We ran r2SCAN+rVV10 on strontium incorporated on the calcium sublattice in CaF6Zr in #67 (substituted fraction x = 1/4) and found that its computed widest DOS gap near the Fermi level E_F is 7.115 eV and its computed electronic gap between occupied and empty levels is 7.115 eV.
Measurements on Mg0.25Zn0.75O (alloy, wurtzite, P63mc) find a band gap of 3.8 eV (film, 300 K, optical absorption). We ran HSE06 on Al substituting for Mg in MgZn3O4 in Cmcm (1 in 4) and found that its computed widest DOS gap near the Fermi level E_F is 2.939 eV and its computed electronic gap between occupied and empty levels is 0.000 eV.
When Ba2Hf3O8 in #12 is calculated with HSE06, the computed widest DOS gap near the Fermi level E_F is 5.756 eV and the computed electronic gap between occupied and empty levels is 5.756 eV.
We ran r2SCAN on a neutral O vacancy (1-fold site) in TlAlMo2O8 in P-3m1 (36-atom cell) and found that its computed widest DOS gap near the Fermi level E_F is 2.621 eV and its computed electronic gap between occupied and empty levels is 1.599 eV.
As measured, Gd2O3 (C2/m) has an optical gap of 5.1 eV (roughly, at an unstated temperature, by electron energy-loss spectroscopy, on a thinned polycrystal). When B-type Gd2O3 is calculated with B3PW91, the computed widest DOS gap near the Fermi level E_F is 5.401 eV, the computed electronic gap between occupied and empty levels is 5.401 eV and the maximum atom-resolved spin moment is 6.837 μB.
When a neutral tellurium monovacancy (site 4 of 9) in Bi2InSb3Te9 in #156 (45-site supercell) is calculated with HSE06+D3(BJ), the computed widest DOS gap near the Fermi level E_F is 0.458 eV and the computed electronic gap between occupied and empty levels is 0.458 eV.
When a neutral indium monovacancy in Br4InK3 in #139 (32-site supercell) is calculated with DD-PBE0 (remark: doubtful), the computed widest DOS gap near the Fermi level E_F is 1.915 eV.
When Cd2S3Zn in #8 is calculated with DD-RSH-CAM, the computed widest DOS gap near the Fermi level E_F is 3.040 eV and the computed electronic gap between occupied and empty levels is 3.040 eV.
We ran r2SCAN on Li2PbS2Se2Sn in #5 and found that its computed widest DOS gap near the Fermi level E_F is 2.193 eV and its computed electronic gap between occupied and empty levels is 2.193 eV.
Experiment gives MgO3Ti (geikielite, R-3) a band gap of 3.7 eV. We ran HSE06 on LiNbO3-type MgO3Ti and found that its computed widest DOS gap near the Fermi level E_F is 5.175 eV and its computed electronic gap between occupied and empty levels is 5.175 eV.
We ran RS-DDH on silicon incorporated on the phosphorus sublattice (site 2 of 2) in CaNa2O7P2 in #2 (substituted fraction x = 1/8) and found that its computed widest DOS gap near the Fermi level E_F is 4.613 eV, its computed electronic gap between occupied and empty levels is 4.396 eV, its total spin magnetic moment of the cell is 1 μB and its maximum atom-resolved spin moment is 0.503 μB.
We ran HISS on arsenic incorporated on the selenium sublattice in a sheet of Bi2S2Se (substituted fraction x = 1/7) and found that its computed widest DOS gap near the Fermi level E_F is 1.112 eV, its computed electronic gap between occupied and empty levels is 0.495 eV, its total spin magnetic moment of the cell is 1 μB and its maximum atom-resolved spin moment is 0.410 μB.
When C3Lu2N6 in #167 is calculated with HSE06, the computed widest DOS gap near the Fermi level E_F is 5.431 eV and the computed electronic gap between occupied and empty levels is 5.431 eV.
When undoped BP (zinc blende, F-43m) is measured, the band gap is 2.0 eV. When Sb substituting for B in wurtzite BP in P63mc (1 in 36) is calculated with r2SCAN, the computed widest DOS gap near the Fermi level E_F is 0.883 eV and the computed electronic gap between occupied and empty levels is 0.000 eV.
Experiment gives CdSe (wurtzite, P63mc) a band gap of 1.75 eV (298 K). When CdSe in #59 is calculated with HSE06, the computed widest DOS gap near the Fermi level E_F is 1.580 eV and the computed electronic gap between occupied and empty levels is 1.580 eV.
When tetragonal O4SrW is calculated with GW (G0W0 from r2SCAN), the computed widest DOS gap near the Fermi level E_F is 6.955 eV and the computed electronic gap between occupied and empty levels is 6.955 eV.
When undoped GaLaO3 (orthorhombic perovskite, Pnma) is measured, the band gap is 4.4 eV. When iridium incorporated on the gallium sublattice in rhombohedral GaLaO3 (substituted fraction x = 1/8) is calculated with BLYP, the computed widest DOS gap near the Fermi level E_F is 2.207 eV and the computed electronic gap between occupied and empty levels is 2.207 eV.
When Bi substituting for Te (site 2 of 2) in Pb4SnSe2Te3 in C2/m (1 in 9) is calculated with HSE06 (remark: doubtful: the cells may differ in a second way, such as a distortion that only some of them made, so their differences needn't come from the stated change), the computed widest DOS gap near the Fermi level E_F is 0.632 eV.
When Se substituting for N (site 2 of 4) in Y3Sc4InN8 in P-4m2 (1 in 16) is calculated with rev-vdW-DF2, the computed widest DOS gap near the Fermi level E_F is 0.274 eV and the computed electronic gap between occupied and empty levels is 0.000 eV.
When neutral zirconium on the sodium site in Au3NaTe4Zr in #215 (36-site supercell) is calculated with HSE06 (remark: doubtful), the computed widest DOS gap near the Fermi level E_F is 0.504 eV, the total spin magnetic moment of the cell is 3 μB and the maximum atom-resolved spin moment is 1.000 μB.
When a neutral fluorine monovacancy (site 1 of 2) in AsF6H2LiO in #74 (44-site supercell) is calculated with DD-RSH-CAM (remark: doubtful), the computed widest DOS gap near the Fermi level E_F is 6.683 eV.
When a neutral gallium monovacancy (site 2 of 3) in Ga3InSTe3 in #156 (32-site supercell) is calculated with HSE06+D3(BJ), the computed widest DOS gap near the Fermi level E_F is 0.502 eV and the computed electronic gap between occupied and empty levels is 0.000 eV.
As measured, Bi4GeTe7 (P-3m1) has a band gap of 0.21 eV (electrical resistivity). When Bi4GeTe7 in #164 is calculated with DD-RSH-CAM, the computed widest DOS gap near the Fermi level E_F is 0.681 eV and the computed electronic gap between occupied and empty levels is 0.681 eV.
We ran PBEsol on As4HgMgSi2 in #82 and found that its computed widest DOS gap near the Fermi level E_F is 0.712 eV and its computed electronic gap between occupied and empty levels is 0.712 eV.